With PBE+D3, we obtain for MnP-type chromium monoarsenide a c33 of 176 GPa, a c44 of 58.1 GPa and a c66 of 134 GPa.
With DD-RSH-CAM with spin-orbit coupling, we obtain for PbCu2O2 in C2/c (on the r2SCAN structure) a calculated direct band gap of 1.93 eV. Experiment gives it a band gap of 1.7 eV (powder, optical measurement).
Calculations on Ta5Ge3 in #140 with DFT-HSE06 yield a ΔHf of -0.5 eV per atom.
Calculations on hcp zirconium with r²SCAN+D3 yield a bulk modulus B0 of 97 GPa. Experiment gives Zr (P63/mmc) a bulk modulus of 89.2 GPa.
Calculations on disodium molybdate in #227 with PBE+D3 yield a static k value of 6. In experiments on it, the static permittivity is 4.1 (α, ceramic, at 13.394 GHz, sintered at 660 °C).
Calculations on ZnWO4 in P2/c (on the r2SCAN structure) with r²SCANh yield a calculated band-gap energy of 4.1 eV.
With B3LYP, we obtain for Na2Ta4O11 in R-3c (on the r2SCAN structure) a calculated band-gap energy of 5.4 eV. In experiments on it, the band gap is 4.1 eV (powder, UV-vis diffuse reflectance).
Calculations on hexagonal CrH in P63/mmc with rev-vdW-DF2 yield a unit cell dimension a of 2.661 Å and a c of 4.325 Å. Experimentally, it has a = 2.727 Å (hcp).
With DFT-HSE06, we obtain for spinel CdFe2O4 in Fd-3m a unit cell dimension a of 8.712 Å. When it is measured, a = 8.657 Å (cubic spinel, ceramic, 298 K, XRD).
Calculations on orthoferrite SmFeO3 in Pnma with LAK (remark: 4f moments left out) yield a μ_spin(Fe) of 3.90 Bohr magnetons. Experiment gives it an ordered moment of 3.692 μB (single crystal, for Fe, single-crystal neutron diffraction at 300 K).
Calculations on cattierite (cobalt disulphide) with HSE06+D3 yield a net spin moment of 0.3 μB/atom. Experiment gives it a saturation moment per atom of 0.28 μB (bulk, printed per Co atom).
With DFT-PBE, we obtain for Ba4Ge3S9Cl2 in #173 a calculated direct band gap of 2.59 eV. Experimentally, it has a band gap of 2.91 eV (hexagonal).
With DFT-PBEsol, we obtain for rock-salt HfN in Fm-3m a volume per atom of 11 A^3/atom. When it is measured, the volume is 11.53 Å³/atom (diffraction).
Calculations on Ca(OH)2 in P-3m1 with DFT-PBE yield a ΔHf of -1.9 eV per atom. When Ca(OH)2 (P-3m1) is measured, the formation enthalpy is -986.09 kJ/mol (portlandite, 298 K).
Calculations on platinum diarsenide in #205 with B3LYP yield a unit cell dimension a of 6.090 Å. When PtAs2 (Pa-3) is measured, a = 5.975 Å (cubic pyrite, powder X-ray diffraction refinement).
Calculations on manganese(II) metasilicate in #14 with BLYP yield an orientation-averaged shear modulus G of 26.2 GPa, an E (polycrystalline average) of 73.0 GPa, a polycrystalline Poisson's ratio ν of 0.395, a c11 of 220 GPa, a c12 of 90.5 GPa and a c13 of 108 GPa.
With DFT-HSE06, we obtain for corundum-type Ta2Mg4O9 in #165 (remark: of the electrons alone, at long wavelengths) a refr. index of 1.86 and a double refraction of 0.0198.
Calculations on GdPt2 in Fd-3m with DFT-PBE yield a unit cell dimension a of 7.729 Å. Experimentally, it has a = 7.635 Å (MgCu2 type, X-ray diffraction).
Calculations on antifluorite dimagnesium stannide in #225 with revPBE yield a unit cell dimension a of 6.870 Å. In the lab, it shows a = 6.77 Å (fluorite type).
With HSE06, corrected for spin-orbit coupling, we obtain for marcasite-type OsP2 in Pnnm a calculated direct band gap of 1.74 eV.
Calculations on helvine (Mn4Be3Si3O12S) with optB86b-vdW yield a bulk modulus B0 of 116 GPa. When it is measured, the bulk modulus is 111 GPa (helvite, single crystal, single-crystal compression).
Calculations on olivine cadmium orthogermanate with revPBE yield a unit cell dimension a of 11.518 Å, a unit-cell parameter b of 6.738 Å and a c of 5.315 Å. In experiments on Cd2GeO4 (Pnma), a = 11.12, b = 6.57, c = 5.19 Å (diffraction, on the paper's own axes).
Calculations on BiVO2(SeO3)2 in P21/c (on the r2SCAN structure) with HSE06 with spin-orbit coupling yield a calculated direct band gap of 3.67 eV.
Calculations on YRh2 in Fd-3m with r²SCAN0 yield a unit cell dimension a of 7.445 Å. In the lab, YRh2 (Fd-3m) shows a = 7.459 Å (diffraction).
Calculations on fluorite-type Ga2Au with DFT-PBEsol yield an orientation-averaged shear modulus G of 18.9 GPa, an E (polycrystalline average) of 53.0 GPa, a polycrystalline Poisson's ratio ν of 0.399, a c11 of 103 GPa, a c12 of 79.1 GPa and a c13 of 79.1 GPa.
Calculations on Sn2Ir in #225 with revPBE yield a unit cell dimension a of 6.465 Å. In experiments on Sn2Ir (Fm-3m), a = 6.338 Å (diffraction).
Calculations on tetragonal dimanganese boride with MS2 yield a volume per atom of 9 A^3/atom. Experiment gives it a volume of 9.29 Å³/atom (diffraction).
Calculations on Al4W in #8 with r²SCANh yield a net spin moment of 0.0 μB/atom.
With r²SCANh, we obtain for USi2 in I41/amd (remark: in its own antiferromagnetic order) a net spin moment of 0.0 μB/atom.
With rVV10, we obtain for ZnMn2O4 in I41/amd (remark: in its own antiferromagnetic order) a net spin moment of 0.0 μB/atom.
With DFT-PBEsol, we obtain for AlTa2C MAX phase in #194 (remark: without LO-TO splitting) a highest optical phonon frequency at Γ of 682 1/cm.
With vdW-DF3-opt2, we obtain for B2 TiCo in Pm-3m a μ_spin(Ti) of 0.00 Bohr magnetons and a μ_spin(Co) of 0.80 Bohr magnetons.